Task: estimate the WC result for trigonal ordered Mg0.25Zn0.75S0.5Se0.5 (P3m1) (under 8 GPa pressure).
Answer: m_h* (harmonic average over directions) 0.351 m_e

Q: What does PBEsol give for Cu2OSe (P3m1)?
A: The average volume per atom is 14.7 Å³/atom.

Task: estimate the PBE0@PBE result for a 2D sheet of Ga2In4Se5S (in-plane ε_xx = ε_yy = +1.5%).
Answer: computed minimum direct band gap 3.011 eV

Task: estimate the r²SCAN result for cubic Fe4N (Pm-3m) (remark: doubtful).
Answer: average volume per atom 11.0 Å³/atom
When Fe4N (P-43m) is measured, the volume is 10.89 Å³/atom (diffraction).

Task: estimate the Stillinger-Weber (force field) result for CdZnSSe (P3m1).
Answer: average volume per atom 23.6 Å³/atom

Q: What does r²SCAN give for monoclinic VZr3Hf2N6 (C2) (uniaxial [010] strain of -3%)?
A: The longest Hf–neighbour distance in the first coordination sphere is 2.255 Å and the mean strain normal to the load axis is 0.852 %.

Q: What does CHGNet 0.3.0 (machine-learned potential) give for monoclinic ordered Si0.5Ge0.5 (Cc) (under biaxial strain of -1% in the (010) plane)?
A: The strain energy is 0.815 meV atom⁻¹ and the average in-plane normal stress (+ tensile, − compressive) is -0.570 GPa.

Task: estimate the LDA result for FeV2O6 (C2/m) (remark: doubtful: it includes the strain energy of another functional's geometry).
Answer: formation energy -2.32 eV atom⁻¹
In experiments on FeV2O6 (phase not stated), the formation enthalpy is -1899 kJ/mol (298 K).

Q: What does r²SCAN give for a 2D sheet of C (ε_yy = +2.25%, other strain components zero, y in-plane and ⊥ shortest lattice vector)?
A: The strain energy is 13.94 meV atom⁻¹ and the uniaxial membrane stress (negative in compression) is 7.865 N/m.

Task: estimate the r²SCAN result for rhombohedral TiSi (R-3m) (at the lattice parameters of TiAl).
Answer: DOS near E_F (about ±0.2 eV) 0.808 states/eV per atom and mean magnitude of the group velocity on the Fermi surface 4.212 10⁵ m/s

Q: What does LDA give for melonite (NiTe2) (under biaxial strain of +0.75% in the (10-10) plane)?
A: The average volume per atom is 22.0 Å³/atom.
In the lab, unstrained NiTe2 (P-3m1) shows a volume of 22.94 Å³/atom (diffraction).

Q: What does PET-MAD-S 1.6 (machine-learned potential) give for orthorhombic ordered Ga0.5Al0.5Sb0.25As0.75 (Fmm2) (under 2 GPa pressure)?
A: The average volume per atom is 23.6 Å³/atom.

Task: estimate the PBE result for hexagonal Nb2Ti7 (P-6m2) (uniaxial [0001] strain of -0.8%).
Answer: cell length a 4.645 Å, length of lattice vector c 8.333 Å, density 5.556 g/cm3, nearest-neighbor distance averaged over all atoms 2.710 Å, minimum distance from Ti to its nearest neighbors 2.682 Å and longest Ti–neighbour distance in the first coordination sphere 3.025 Å

Q: What does TPSS give for A15 V3Si (remark: doubtful: it includes the strain energy of another functional's geometry)?
A: The formation energy is -0.50 eV atom⁻¹.
Experiment gives V3Si (Pm-3n) a formation enthalpy of -154.9 kJ/mol (cubic).

Q: What does PBE give for orthorhombic In8CuAg3 (C222)?
A: The average volume per atom is 22.7 Å³/atom.

Task: estimate the PET-OMat-S (machine-learned potential) result for cubic GaMo4Se8.
Answer: average volume per atom 20.9 Å³/atom
Experimentally, it has a volume of 20.28 Å³/atom (300 K, diffraction).

Task: estimate the PBEsol result for Ga5AlN6 (P3m1).
Answer: average volume per atom 11.2 Å³/atom

Q: What does LDA give for rhombohedral SnPbS2 (R-3m)?
A: The average volume per atom is 23.9 Å³/atom.

Q: What does r²SCAN give for AuSbTeSe (R3m)?
A: The density is 8.653 g/cm3, the nearest-neighbor distance averaged over all atoms is 2.882 Å, the cell length a is 4.200 Å, the length of lattice vector c is 19.80 Å and the average distance from the Sb site to its 6 nearest neighbors is 2.997 Å.

Q: What does r²SCAN give for monoclinic Hf6CN5 (C2/m)?
A: The minimum distance from Hf to its nearest neighbors is 2.225 Å and the longest Hf–neighbour distance in the first coordination sphere is 2.309 Å.

Q: What does PET-OMAD-S (machine-learned potential) give for CsCl-type CsBr (Pm-3m) (+1.2% biaxial strain in the (110) plane)?
A: The wavenumber of the lowest-lying optical phonon at the Brillouin zone centre (negative if imaginary) is 59.09 1/cm.

Q: What does HSE06@PBE give for rhombohedral PbSiF6 (R-3) (under biaxial strain of -0.5% in the (10-10) plane)?
A: The computed minimum direct band gap is 7.359 eV.

Q: What does PBE+D3(BJ) give for orthorhombic ReMo3S8 (Imm2) (under 1 GPa pressure)?
A: The average volume per atom is 16.8 Å³/atom.

Task: estimate the RPBE result for FeCoNi2B2 (Fmm2) (-1.2% uniaxial strain along [010]).
Answer: DOS near E_F (about ±0.2 eV) 0.893 states/eV per atom, spin polarization near the Fermi level -38.26 % and largest local spin magnetic moment μ_spin 1.919 μ_B

Task: estimate the MACE-MPA-0 (machine-learned potential) result for rhombohedral OsNbLi2O6 (R-3) (remark: without LO-TO splitting).
Answer: top zone-centre optical mode 775 1/cm

Q: What does SevenNet-0 (machine-learned potential) give for orthorhombic Ti2Mg3O7 (Cmc2_1)?
A: The average volume per atom is 10.4 Å³/atom.

Q: What does Stillinger-Weber (force field) give for CdHgTe2 (R3m)?
A: The average volume per atom is 33.8 Å³/atom.

Q: What does PBE give for tetragonal ordered Hf0.5Ti0.5NbO4 (I-42m)?
A: The total magnetic moment per atom is 0.17 μ_B/atom.

Task: estimate the PBEsol result for monoclinic Ti3NbSi3Ge (Pm) (+2% [100] uniaxial strain, lateral dimensions fixed).
Answer: nearest-neighbor distance averaged over all atoms 2.577 Å, minimum distance from Ti to its nearest neighbors 2.520 Å and longest Ti–neighbour distance in the first coordination sphere 3.155 Å

Q: What does SevenNet-0 (machine-learned potential) give for monoclinic Nb2TaC3 (Cm)?
A: The bulk modulus is 305 GPa.

Task: estimate the PET-OMat-S (machine-learned potential) result for monoclinic NiCoGeSi (P2_1) (under biaxial strain of +1% in the (001) plane).
Answer: average volume per atom 12.0 Å³/atom

Q: What does PET-MAD-S 1.6 (machine-learned potential) give for cubic InF3 (Pm-3m)?
A: The G_H is 37.10 GPa, the VRH Young's modulus is 99.03 GPa, the C11 is 245.4 GPa, the C12 is 27.02 GPa, the C44 is 14.31 GPa and the Poisson's ratio from the Hill-averaged bulk and shear moduli is 0.335.